First-principles data

| Formula | Symmetry | System | Theory | Remark | Result | observed |
|---|---|---|---|---|---|---|
| frohbergite (FeTe2) | - | - | DFT-PBE | - | V/N 21.4 Å³ per atom | volume = 21.44 Å³/atom (diffraction) |
| BaSe | #225 | in the unit cell of BaTe | HSE06@PBE | - | calculated band gap 3.02 eV | unstrained BaSe (NaCl structure, Fm-3m): band gap = 3.42 eV (2 K, indirect, X-Gamma) |
| KAu4In6 | #187 | - | DFT-PBEsol | - | N(E) within ~0.4 eV of E_F 0.325 states/eV per atom | - |
| In2GaP3 | I-4m2 | - | DFT (LDA) | - | Voigt–Reuss–Hill shear modulus 38.83 GPa; Young's modulus (Voigt–Reuss–Hill average) 99.59 GPa; elastic stiffness constant C11 135.4 GPa; elastic stiffness constant C12 33.00 GPa; elastic stiffness constant C13 59.17 GPa | - |
| TaSe2 | - | 2D sheet, in-plane uniaxial ε = +2%, ⊥ shortest lattice translation, other dimensions kept constant | WC | - | calculated band gap 0.00 eV | - |
| beta-quartz SiO2 | - | under uniaxial strain of +1.5% in the [1-100] direction | DFT (r2SCAN) | - | mean transverse normal strain -0.489 % | - |
| GeBi2S2Te2 | #160 | 1.5 GPa | rVV10 | - | length of lattice vector a 4.163 Å; unit cell dimension c 39.12 Å; D_calc 6.870 g/cm3; average nearest-neighbour interatomic distance 2.877 Å; shortest Te–X distance (X in the first shell) 3.110 Å; maximum distance from Te to its first-shell neighbors 3.143 Å | - |
| HfGeSi2O8 | #119 | ε_biax = -2% in the (001) plane | DFT-PBEsol | - | out-of-plane strain normal to (001) 1.579 % | - |
| 4H-SnS2 | - | - | DFT (LDA) | - | calculated minimum vertical band gap 1.307 eV | SnS2 (CdI2 type, P-3m1): smallest direct gap = 2.88 eV (single crystal, forbidden direct transitions, optical absorption) |
| Li2CrF6 | #136 | - | DFT-PBEsol | - | net spin moment 0.22 μB per atom | - |
| PtPdAuIn | #25 | - | PET-OMat-S (machine-learned potential) | - | V/N 17.2 Å³ per atom | - |
| HfZrNb2O8 | #6 | under uniaxial strain of +0.75% in the [001] direction | DFT-PBEsol | - | length of lattice vector a 5.340 Å; lattice parameter b 3.270 Å; unit cell dimension c 7.867 Å; D_calc 7.378 g/cm3; average nearest-neighbour interatomic distance 2.067 Å; shortest Nb–X distance (X in the first shell) 2.040 Å | - |
| SnSi3 | #115 | in the unit cell of GeSi3 | DFT (LDA) | doubtful | N(E) within ~0.2 eV of E_F 0.032 states/eV per atom | - |
| KNb4O5F | #123 | [100], [001] shear strain component = +3.6% | DFT (LDA) | - | N(E) within ~0.4 eV of E_F 0.244 states/eV per atom | - |
| Co8Pt4Ge5 | #87 | - | DFT-PBE | - | formation enthalpy -0.12 eV per atom | - |
| Tl2Ge2Cl3Br3 | #115 | 0.5 GPa | DFT-PBEsol | - | length of lattice vector a 5.230 Å; unit cell dimension c 10.47 Å; D_calc 5.220 g/cm3; average nearest-neighbour interatomic distance 2.806 Å; shortest Cl–X distance (X in the first shell) 2.524 Å; maximum distance from Cl to its first-shell neighbors 2.615 Å | - |